Computed values

## GaInCu<sub>2</sub>Te<sub>2</sub>Se<sub>2</sub> [C2], magnesium in an interstitial position
the study of a defect (r2SCAN+rVV10, against HSE06's band edges) results
defect's formation energy in mid-gap, under the growth that favours it: 2.32 eV
interstitial's formation energy in mid-gap, from its element: 0.26 eV

## LaCo2GeN [Cmcm]
r²SCAN results
energy of the cheapest swap of two unlike atoms: 1.66 eV

## alpha-AgSbS2 [C2/c], face: (1 0 1), atoms: as cut
a search for surface states (r2SCAN+rVV10) results
calculated gap at the face: 1.44 eV

## RuNi<sub>3</sub>La<sub>4</sub>Si<sub>4</sub> [P-4m2]
r²SCAN results
volume: 20.5 Å³/atom

## PrTiN2 [Pmmn], (101) surface
r²SCAN results
adsorption energy of whole NH3 in r2SCAN: -0.93 eV

## Cd<sub>2</sub>Ge<sub>2</sub>SbP<sub>3</sub> [C2], compare: mixture
GGA-PBEsol results
volume in PBEsol: 24.07 Å³ per atom
formation energy in PBEsol: -0.033 eV per atom

## CuGeAsTe [R3m]
r²SCAN results
calculated band gap: 0.00 eV

## RhBiS [P2<sub>1</sub>3]
r²SCAN results
electronic permittivity by r2SCAN: 24.32

## Ba<sub>5</sub>Sb<sub>3</sub>(10-12) [P6<sub>3</sub>/mcm]
r²SCAN results
surface energy: 0.47 J/m2

## Al<sub>2</sub>Ru<sub>3</sub>La<sub>5</sub> [I2<sub>1</sub>3], spin polarization neglected
r²SCAN results
formation energy: -0.47 eV/atom

## Ca12(SeO)(O2)5F12 [P1]
r²SCAN results
volume: 13.7 Å³/atom

## Cu<sub>3</sub>CoY<sub>4</sub> [Pm]
r²SCAN results
volume: 21.2 Å³/atom

## Rh<sub>48</sub>CrW<sub>15</sub> [Fmm2]
r²SCAN results
calculated band gap: 0.00 eV

## spinel zinc gallate(100)
r2SCAN+U results
remark: may be polar
surface energy: 1.89 J/m2

## TaTlBr<sub>3</sub>Cl<sub>3</sub> [R3m]
an optimally tuned hybrid (PBE-based) results
tuned share of exact exchange at short range: 40.1 %
spread of the Wannier function that it's tuned on: 1.80 Å²

## Rb2InGe4As7 [Cm], (100) surface
r2SCAN+rVV10 results
remark: may be polar
surface energy: 0.37 J/m2

## Mg<sub>6</sub>GeO<sub>8</sub> [Fm-3m]
HSE results
calculated least direct gap: 6.18 eV

## In<sub>2</sub>Se<sub>5</sub> [Cc]
HSE results
calculated least direct gap: 1.97 eV
calculated band gap with spin-orbit coupling: 1.88 eV

## SnIn<sub>2</sub>ZnO<sub>6</sub> [Ibca], ion: O, by: vacancy, directions: 3
HSE06 (on a learned potential's structures, which DFT didn't relax again where its forces were small, with any size correction from that potential's own relaxations, and in HSE06's lattice) results
remark: here with no correction for the supercell's size
migration barrier for O by vacancies in all three directions, by HSE06: 1.15 eV

## GaHf<sub>4</sub>P(332) [P4/mcc]
r2SCAN+rVV10 results
work function: 4.16 eV

## Au<sub>2</sub>Ba [P6/mmm]
r2SCAN+rVV10 results
volume: 27.6 Å³/atom
measured: volume = 27.44 Å³/atom (diffraction)

## Sn<sub>4</sub>RbO<sub>8</sub> [I4/m]
r²SCAN results
mass that the first step gives off as O2: 1.5 %

## quaternary Heusler SnRhCoMn
r²SCAN results
magnetic moment: 1.29 μB/atom
measured: saturation moment per atom = 1.208 μB (5 K, SQUID magnetometry)

## CaTlF<sub>3</sub> [R3m]
HSE results
calculated least direct gap: 5.77 eV

## V<sub>2</sub>TiC<sub>3</sub>(103) [Immm]
r²SCAN results
surface energy: 1.47 J/m2

## aluminum nitride
DD-RSH-CAM results
calculated band gap by DD-RSH-CAM: 6.48 eV
measured: band gap = 5.9 eV (hexagonal, 293 K)

## KYSe<sub>2</sub>O<sub>8</sub> [I-4]
HSE results
calculated least direct gap: 5.76 eV

## SnPtY [P-62m]
r²SCAN results
formation energy: -1.18 eV/atom

## Zr3PSe3 [P21/m]
r²SCAN results
surface energy of the lowest termination of the easiest face: 0.34 J/m²
work function of the lowest termination of the easiest face: 4.38 eV

## KNdCdTe3 [Cmcm]
HSE06+D3 results
remark: 4f levels left out
calculated least direct gap: 2.08 eV
calculated band gap with spin-orbit coupling: 1.63 eV

## luzonite AlGa<sub>3</sub>As<sub>4</sub>
the study of doping limits (r2SCAN, against HSE06's band edges) results
p-type doping limit above the valence-band top: -0.59 eV
n-type doping limit below the conduction-band bottom: -0.223 eV

## Al<sub>20</sub>FeY<sub>11</sub>O<sub>48</sub> [F222]
HSE results
calculated least direct gap: 3.65 eV